Calculations on monoclinic PtTiS4 [P2/m] with DFT-LDA yield a computed lowest direct bandgap of 0.304 eV.
In experiments on unstrained AlN (P63mc), the volume is 10.43 Å³/atom (diffraction). With AM05, we obtain for w-aluminum nitride (-0.75% biaxial strain in the (0001) plane) a V/N of 10.4 Å^3/atom.
With PET-OMAD-S (machine-learned potential), we obtain for HgBa2Ca2Cu3O8 [P4/mmm] a V/N of 14.6 Å^3/atom.
Calculations on monoclinic SnSi7 [Cm] (+3% uniaxial strain along [100]) with PET-OMAD-S (machine-learned potential) yield a strain energy of 6.996 meV/atom and a tension-positive uniaxial stress of 3.458 GPa.
With r²SCAN, we obtain for triclinic MnAgAsO4 [P-1] a net magnetic moment μ of 0.00 μB/atom.
With PBE+U, we obtain for trigonal strontium cerate [P3m1] (-4.5% biaxial strain in the (0001) plane) a strain energy of 52.19 meV/atom and a direction-averaged in-plane stress σip (positive for tension) of -12.54 GPa.
Calculations on PbHgSSe [P3m1] with GGA-PBEsol yield a ρ_calc of 6.787 g/cm3, a mean NN distance of 2.654 Å, an a of 4.346 Å, a c of 7.760 Å and an average distance from the Hg site to its 4 nearest neighbors of 2.638 Å.
With rev-vdW-DF2, we obtain for orthorhombic AlBN2 [Pmm2] a V/N of 11.7 Å^3/atom.
With r²SCAN, we obtain for orthorhombic Ti2ZrHfSi4 [Pmmm] an a of 3.759 Å, a b-axis length of 4.441 Å, a c of 7.711 Å, a ρ_calc of 6.163 g/cm3, a mean NN distance of 2.687 Å and a minimum first-shell coordination distance d_min of Hf of 2.681 Å.
Calculations on ThReB4 [Cmmm] (+2% biaxial strain in the (001) plane) with r²SCAN yield a V/N of 11.5 Å^3/atom.
With PET-MAD-S 1.6 (machine-learned potential), we obtain for trigonal ZnHg2Mg3Te6 [P3m1] an E_form of -0.70 eV/atom.
Calculations on tetragonal YLuN2 [P4/mmm] with WC yield a computed bandgap of 0.00 eV.
With PET-OMAD-S (machine-learned potential), we obtain for tetragonal zirconium oxysulfide (remark: without LO-TO splitting) a highest phonon wavenumber at q = 0 (without LO–TO splitting) of 567 cm⁻¹.
In experiments on unstrained Mo2B (I4/mcm), the volume is 12.15 Å³/atom (diffraction). With r²SCAN, we obtain for tetragonal dimolybdenum boride (-1% biaxial strain in the (001) plane) a V/N of 12.0 Å^3/atom.
Calculations on RbMgBO3 [P63/mmc] with GGA-PBEsol yield an E_form of -2.36 eV/atom.
With MACE-MPA-0 (machine-learned potential), we obtain for AgAlAs2P2 [C2] a V/N of 21.6 Å^3/atom.